Calculated properties

| Crystal | Symmetry | System | Method | Remark | Result | measured |
|---|---|---|---|---|---|---|
| CaAuSb | P63/mmc | - | r2SCAN | - | mean atomic volume 26 A^3/atom | volume 23.85 Å³/atom (diffraction) |
| InPt2Y2 | P4/mbm | - | r2SCAN | - | magnetization M 0.0 μ_B/atom | - |
| Zn2CaSi2 | I4/mmm | - | r2SCAN | - | magnetization M 0.0 μ_B/atom | - |
| lithium monosilicide | I4_1/a | - | r2SCAN | - | ρ_calc 1.87 g cm⁻³; ΔE vs. competing phases -8 meV/atom; E_coh 3.33 eV/atom; Fermi-level density of states 0.01 per eV per atom | density 1.852 g/cm³ |
| BeNiCoSi | F-43m | - | r2SCAN, at 300 K with vibrations | - | mean atomic volume at T = 300 K (r²SCAN, lattice vibrations included) 9.83 A^3/atom | - |
| KCuZnTe2 | Cm | - | r2SCAN+rVV10 | - | calculated band gap 1.5 eV | - |
| Ca3Tl5Sb | P63/mcm | - | r2SCAN | - | ΔEf -0.4 eV/atom | - |
| NbScN2 | P6_3/mmc | - | r2SCAN | - | magnetization M 0.0 μ_B/atom | - |
| SrCe2N3 | P-3m1 | - | r2SCAN | the magnetic order is undecided | largest atomic magnetic moment 0.43 μB; magnetisation μ0M 0.11 T; absolute spin polarisation at the Fermi level 91 %; ferromagnetic stabilization energy relative to the lowest competing magnetic order -0.1 meV per magnetic atom | - |
| Sn2PbRh3 | P-62m | - | r2SCAN | - | line resistivity at 8 nm linewidth and 300 K (square cross-section, r2SCAN) 6.2 uOhm cm | - |
| Ru2YbAs2 | I4/mmm | wavelength: 633, thickness: 10 | r2SCAN | - | CIE b* 0.00; CIELAB chroma C*ab 3; α_sol (flat surface) 50 %; visible light transmittance of a film 10 nm thick 29 %; photon-energy span of the hyperbolic band 0.00 eV; polarised reflectance contrast ΔR at 633 nm 5 points | - |
| Sn2TeBr2 | R-3m | - | HSE06+D3 | - | ΔE vs. competing phases 59 meV/atom | - |
| Cd2Cs | Cmcm | - | r2SCAN | - | ΔEf -0.1 eV/atom | - |
| layered LiRhO2 | R-3m | - | HSE06 | - | calculated direct gap Eg^dir 3.39 eV | - |
| Al4RhLi3 | R3m | - | r2SCAN | - | mean atomic volume 14 A^3/atom | - |
| LaAu2Si2 | I4/mmm | - | r2SCAN | - | magnetization M 0.0 μ_B/atom | - |